## Mo2V5 (R-3m, No. 166), on the lattice of Nb5Mo2
r2SCAN results
density of states within about 0.2 eV of the Fermi energy: 1.435 states/eV per atom

## MnPSe (Pmn21, No. 31)
r2SCAN results
ρ_calc: 6.301 g/cm^3
mean nearest-neighbour distance: 2.275 Å
a-axis length: 2.955 Å
unit-cell parameter b: 5.055 Å
c-axis lattice parameter: 5.817 Å
Mn-site bond length averaged over the 6 nearest neighbours: 2.319 Å

## MgMoPt6 (P4/mmm)
TPSS results
density of states within about 0.2 eV of the Fermi energy: 0.678 states/eV per atom

## In4GaAs5 (I-4)
PBEsol results
formation energy per atom: -0.22 eV/atom

## Cd5PbSe6 (C2/m, No. 12)
PBEsol results
bulk modulus K: 67 GPa

## AlGa2NP2 (I-4m2, No. 119), +3% uniaxial strain along [001], other dimensions held
MS-PBEl results
E_strained − E_unstrained: 6.717 meV per atom
uniaxial stress (tension positive): 4.238 GPa

## strontium disulfide (I4/mcm, No. 140)
PBEsol results
lowest zone-centre optic mode frequency (negative when imaginary): 44.58 cm-1
mean κ_lat (T = 300 K): 4.256 W m-1 K-1
lattice contribution to the thermal conductivity normal to the c axis at 300 K: 4.312 W m-1 K-1
lattice thermal conductivity κL along c at 300 K: 4.143 W m-1 K-1
orientation-averaged phonon thermal conductivity at 300 K for isotopically pure material: 4.278 W m-1 K-1

## AlRbC2O6 (R-3, No. 148)
r2SCAN-L results
average electron effective mass: 1.50 m0

## Ga2SeTe2 (Imm2, No. 44)
LDA results
atomic volume: 28.2 Å3/atom

## Sn2Rh (Fm-3m, No. 225)
rSCAN results
atomic volume: 21.4 Å3/atom
experimental value: Sn2Rh (I4/mcm): volume 19.25 Å³/atom (diffraction)

## Sr2IrPtGe6 (Amm2)
SG4 results
density of states within about 0.4 eV of the Fermi energy: 0.309 states/eV per atom
mixing enthalpy with respect to I4mm SrIrGe3 and I4mm SrPtGe3: -5.792 meV per atom

## PtPdSr2Ge6 (Amm2, No. 38)
PBEsol results
mean interatomic distance between platinum and its 5 nearest neighbouring atoms: 2.489 Å